First-principles data

LaTa7O19 (space group P-6c2), no spin | r2SCAN | bulk modulus: 201 GPa
Hf3ZrTa4Nb8 (space group Pm-3m) | PBEsol | bulk modulus: 155 GPa
Co3SnGe2 (space group Pnma) | r2SCAN | bulk modulus: 128 GPa
Ni₃ZnInGa (space group No. 187) | PBEsol | bulk modulus: 133 GPa
AgHg₂GaS₄ (space group No. 121) | r²SCAN+rVV10 | bulk modulus: 66 GPa
C₁₂H₁₁BNF₃ (space group No. 1) | r²SCAN+rVV10 | bulk modulus: 11 GPa
LaP (space group No. 194) | r2SCAN | bulk modulus: 75 GPa; vs lab value: LaP (Fm-3m): bulk modulus = 67 GPa
LaAgO₂ (space group No. 166) | r2SCAN | bulk modulus: 99 GPa
FeNiPtCu (space group No. 47) | r2SCAN | bulk modulus: 205 GPa
CaPrMgFeO₆ (space group No. 4) | r2SCAN | bulk modulus: 157 GPa
YMnAsO₆ (space group No. 149) | r2SCAN | bulk modulus: 181 GPa
Tb8P2S7 (space group P-31m) | r2SCAN | bulk modulus: 83 GPa
SrMn(CO3)2 (space group P-31c) | r²SCAN+U | bulk modulus: 87 GPa
SrMgMnO₃ (space group No. 44) | r²SCAN+U | bulk modulus: 119 GPa
ZnHfN₂ (space group No. 33) | r2SCAN | bulk modulus: 152 GPa
AgAsS2 (space group Cc) | r²SCAN+rVV10 | bulk modulus: 41 GPa
SrAs (space group No. 189) | r2SCAN | bulk modulus: 43 GPa
Hg₃V₂O₆ (space group No. 14) | r2SCAN | bulk modulus: 36 GPa
FeSnSb (space group No. 127) | r2SCAN | bulk modulus: 70 GPa
TlAuO₂ (space group No. 74) | r2SCAN | bulk modulus: 74 GPa
SnS (space group No. 40) | r²SCAN+rVV10 | bulk modulus: 25 GPa; vs lab value: SnS (Pnma): bulk modulus = 36.6 GPa (synchrotron powder XRD under pressure)
Hf₃WN₆ (space group No. 206) | r2SCAN | bulk modulus: 249 GPa
theta-Al₂O₃ | r2SCAN | bulk modulus: 205 GPa; vs lab value: Al2O3 (corundum, R-3c): bulk modulus = 253 GPa (adiabatic)
DyNiAl4 (space group Cmcm) | r2SCAN | bulk modulus: 102 GPa
SnBi₂Sb₂ (space group No. 164) | r2SCAN | bulk modulus: 36 GPa
HfTaGe₂As₂ (space group No. 99) | PBEsol | bulk modulus: 142 GPa
C54 TiGe₂ (space group No. 70) | r2SCAN | bulk modulus: 122 GPa
Y₃Mg₄In₇Sn₄N₁₈ (space group No. 143) | r2SCAN | bulk modulus: 136 GPa
Ba3Bi4O12 (space group Im-3m) | r²SCAN+rVV10 | bulk modulus: 126 GPa
TmTh₂Pt₂AgSn₃ (space group No. 38) | r²SCAN+rVV10 | bulk modulus: 112 GPa
YAl (space group No. 63) | r2SCAN | bulk modulus: 60 GPa
ZrNbSn (space group I4/mmm) | r2SCAN | bulk modulus: 131 GPa